Formula  Space group  System  Method  Remark  Result  measured
hexagonal rhenium diboride  No. 194  +1% [0001] uniaxial strain  PBEsol  -  DOS near E_F (about ±0.2 eV) 0.219 states/eV per atom; free-carrier plasma energy averaged over all directions 6.135 eV; Drude ħω_p (ab-plane component) 4.547 eV; unscreened plasma frequency along c 8.459 eV; direction-averaged ρλ 10.73 10⁻¹⁶ Ω m²; ab-plane ρ × λ 17.12 10⁻¹⁶ Ω m²  -
SrZn2Sb2  P-3m1  -  PBE+D3(BJ)  doubtful  DOS near E_F (about ±0.2 eV) 0.038 states/eV per atom  -
TaAs  P-62m  -  LDA  -  DOS near E_F (about ±0.2 eV) 0.380 states/eV per atom  -
rock salt zirconium(III) nitride  -  shear strain of +0.75% between the [110] and [001] directions  PBEsol  -  DOS near E_F (about ±0.2 eV) 0.328 states/eV per atom; Fermi velocity averaged over the Fermi surface 10.27 10⁵ m/s; free-carrier plasma energy averaged over all directions 8.919 eV; direction-averaged ρλ 6.534 10⁻¹⁶ Ω m²; total energy per atom referenced to zero strain 0.286 meV atom⁻¹; τ 0.950 GPa  ZrN (Fm-3m): plasma energy 7.66 eV (film, 295 K, Drude-Lorentz fit to published optical spectra)
L10 TiGa  P4/mmm  on the lattice of TiAl  PBEsol  -  DOS near E_F (about ±0.2 eV) 0.735 states/eV per atom; Fermi velocity averaged over the Fermi surface 4.104 10⁵ m/s; max. atomic spin moment m_s 0.000 μB  -
zirconium titanium silicide ZrTiSi  No. 160  -  LDA  -  DOS near E_F (about ±0.2 eV) 0.446 states/eV per atom; Fermi velocity averaged over the Fermi surface 2.388 10⁵ m/s  -
Y-Hg compound YHg  No. 221  -  LDA  -  DOS near E_F (about ±0.2 eV) 1.091 states/eV per atom; Fermi velocity averaged over the Fermi surface 3.462 10⁵ m/s  -
NaZnSb  P4/nmm  +1% biaxial strain in the (001) plane  LDA  -  DOS near E_F (about ±0.2 eV) 0.096 states/eV per atom  -
silver gold iodide AgAuI2  No. 140  -  LDA  -  DOS near E_F (about ±0.2 eV) 0.684 states/eV per atom  -
Ta  Im-3m  at 8 GPa  PBE  -  DOS near E_F (about ±0.2 eV) 1.299 states/eV per atom; Fermi velocity averaged over the Fermi surface 6.125 10⁵ m/s  -
Ag-Sn compound AgSn3  No. 164  using the AgIn3 cell parameters  r2SCAN  -  DOS near E_F (about ±0.2 eV) 0.498 states/eV per atom  -
B19 MoPt  -  +2.25% equibiaxial strain in (010), other strain components zero  PBE  -  DOS near E_F (about ±0.2 eV) 0.779 states/eV per atom; Fermi velocity averaged over the Fermi surface 3.663 10⁵ m/s; total energy per atom referenced to zero strain 31.52 meV atom⁻¹; average in-plane stress (tensile positive) 13.66 GPa  -
vanadium ruthenium silicide VRuSi  No. 216  -  r2SCAN  -  DOS near E_F (about ±0.2 eV) 1.502 states/eV per atom; Fermi velocity averaged over the Fermi surface 2.383 10⁵ m/s  -
Ti-Cu-Ga compound Ti2CuGa  No. 139  using the Ti2CuAl cell parameters  PBEsol  -  DOS near E_F (about ±0.2 eV) 1.150 states/eV per atom; Fermi velocity averaged over the Fermi surface 3.422 10⁵ m/s; max. atomic spin moment m_s 0.000 μB; free-carrier plasma energy averaged over all directions 5.320 eV; Drude ħω_p (ab-plane component) 5.765 eV; unscreened plasma frequency along c 4.294 eV  -
B2 IrAl  No. 221  -  BLYP  doubtful  DOS near E_F (about ±0.2 eV) 0.342 states/eV per atom  -
epsilon-dititanium nitride  -  [110] axis strained by +2.4%, remaining dimensions unchanged  LDA  -  DOS near E_F (about ±0.2 eV) 0.486 states/eV per atom; total energy per atom referenced to zero strain 8.547 meV atom⁻¹; applied uniaxial stress (σ > 0 for tension) 9.911 GPa  -
vanadium tungsten germanide VWGe4  No. 123  -  PBEsol  -  DOS near E_F (about ±0.2 eV) 0.376 states/eV per atom; free-carrier plasma energy averaged over all directions 3.517 eV; Drude ħω_p (ab-plane component) 4.013 eV; unscreened plasma frequency along c 2.210 eV; direction-averaged ρλ 17.88 10⁻¹⁶ Ω m²; ab-plane ρ × λ 13.89 10⁻¹⁶ Ω m²  -
ordered NiGe0.5Si0.5  No. 25  -  r2SCAN  -  DOS near E_F (about ±0.2 eV) 0.278 states/eV per atom; Fermi velocity averaged over the Fermi surface 6.120 10⁵ m/s; free-carrier plasma energy averaged over all directions 5.343 eV; direction-averaged ρλ 12.97 10⁻¹⁶ Ω m²  -
aluminum molybdenum carbide AlMoC2  No. 187  using the AlNbC2 cell parameters  PBEsol  -  DOS near E_F (about ±0.2 eV) 0.261 states/eV per atom; Fermi velocity averaged over the Fermi surface 7.109 10⁵ m/s; free-carrier plasma energy averaged over all directions 5.469 eV; Drude ħω_p (ab-plane component) 4.873 eV; unscreened plasma frequency along c 6.498 eV; direction-averaged ρλ 12.49 10⁻¹⁶ Ω m²  -
Mg-Au compound MgAu2  No. 227  -  PW91  -  DOS near E_F (about ±0.2 eV) 0.420 states/eV per atom  -
cesium mercury bromide CsHgBr3  No. 221  using the CsCdBr3 cell parameters  PW91  doubtful  DOS near E_F (about ±0.2 eV) 0.103 states/eV per atom  -
aluminum hafnium carbide AlHfC2  No. 187  -  PBE  -  DOS near E_F (about ±0.2 eV) 0.649 states/eV per atom; Fermi velocity averaged over the Fermi surface 3.891 10⁵ m/s  -
Hf2ZrCN2  No. 164  -  PBEsol  -  DOS near E_F (about ±0.2 eV) 0.275 states/eV per atom; arithmetic mean of the Voigt and Reuss shear moduli 180.6 GPa; polycrystalline Young's modulus (Hill) 442.2 GPa; c11 501.9 GPa; c12 136.1 GPa; c13 165.9 GPa  -
fluorite-type PtGa2  -  biaxial ε_∥ = -1%, (110) plane  PBEsol  -  DOS near E_F (about ±0.2 eV) 0.375 states/eV per atom; Fermi velocity averaged over the Fermi surface 10.63 10⁵ m/s; free-carrier plasma energy averaged over all directions 8.302 eV; direction-averaged ρλ 8.041 10⁻¹⁶ Ω m²; average in-plane stress (tensile positive) -1.468 GPa  -
rock-salt ScP  Fm-3m  at 8 GPa  r2SCAN  -  DOS near E_F (about ±0.2 eV) 0.108 states/eV per atom; free-carrier plasma energy averaged over all directions 3.130 eV; direction-averaged ρλ 39.73 10⁻¹⁶ Ω m²  -
yttrium magnesium germanide YMgGe  No. 194  using the YAuGe cell parameters  r²SCAN+D3(BJ)-ATM+SOC  -  DOS near E_F (about ±0.2 eV) 0.479 states/eV per atom  -
NaTl-type LiZn  No. 227  -  r2SCAN  -  DOS near E_F (about ±0.2 eV) 0.292 states/eV per atom; Fermi velocity averaged over the Fermi surface 10.64 10⁵ m/s  -
TiH2  P42/mnm  -  LDA (VWN)  -  DOS near E_F (about ±0.2 eV) 0.350 states/eV per atom  -
tetragonal hafnium(II) hydride  -  biaxial ε_∥ = -1.6%, (001) plane  RPBE  -  DOS near E_F (about ±0.2 eV) 0.242 states/eV per atom; Fermi velocity averaged over the Fermi surface 3.799 10⁵ m/s; total energy per atom referenced to zero strain 3.038 meV atom⁻¹; average in-plane stress (tensile positive) -2.227 GPa  -
rock-salt NbC  Fm-3m  +2% biaxial strain in the (001) plane  PBEsol  -  DOS near E_F (about ±0.2 eV) 0.375 states/eV per atom; Fermi velocity averaged over the Fermi surface 7.962 10⁵ m/s; free-carrier plasma energy averaged over all directions 7.390 eV; Drude ħω_p (ab-plane component) 7.350 eV; unscreened plasma frequency along c 7.469 eV; direction-averaged ρλ 7.242 10⁻¹⁶ Ω m²  -
Sc-Au-Ga compound ScAuGa  No. 186  -  revPBE  -  DOS near E_F (about ±0.2 eV) 0.596 states/eV per atom  -
Ag-Sn compound AgSn  No. 141  -  PBEsol  -  DOS near E_F (about ±0.2 eV) 0.359 states/eV per atom; Fermi velocity averaged over the Fermi surface 10.52 10⁵ m/s; c11 98.00 GPa; c12 74.72 GPa; c13 64.70 GPa; c33 95.72 GPa  -